DFT results

| Crystal | Symmetry | Case | Method | Remark | Result | experiment |
|---|---|---|---|---|---|---|
| In3Ga3P2As4 | P3m1 | - | PET-MAD-S 1.6 (machine-learned potential) | - | elastic constant C44 28.18 GPa; Poisson's ratio (Hill average) 0.268; Vickers hardness (empirical estimate) 5.113 GPa; longitudinal speed of sound in a polycrystal 4.571 km/s; transverse speed of sound in a polycrystal 2.572 km/s; elastic Debye temperature 292.4 K | - |
| MgP4O8 | P-1 | - | PBEsol | - | volume 12.7 Å³ per atom | - |
| BaBi2O4 | R-3m | - | r2SCAN+D3(BJ) | - | hole mass (harmonic mean over directions) 1.250 m_e; shear modulus (Hill average) 6.34 GPa; Young's modulus (Hill average) 18.36 GPa; elastic constant C11 109.4 GPa; elastic constant C12 97.25 GPa | - |
| CoMn2VO6 | R3 | - | PBEsol | doubtful | density 5.618 g/cm³; mean distance to the nearest neighbour 1.883 Å; lattice constant a 4.836 Å; lattice constant c 13.82 Å; mean distance from the V site to its 6 nearest neighbours 1.930 Å | - |
| C2H8FN4O4P | Cc | - | rVV10 | - | volume 9.3 Å³ per atom | volume 9.40 Å³/atom (120 K, diffraction) |
| Y4Ag2ZnGa | R-3m | - | r²SCAN | - | volume 23.4 Å³ per atom | - |
| CS2 | P42/mnm | - | vdW-DF3-opt2 | - | mean electron effective mass 1.04 electron masses | - |
| Ti2W2Co2NiPt | Cmmm | biaxially strained by -0.5% in the (001) plane | r²SCAN | - | density of states within about 0.2 eV of the Fermi level 0.890 states/eV per atom; energy relative to the unstrained cell 0.599 meV/atom; mean in-plane stress, positive in tension -1.340 GPa | - |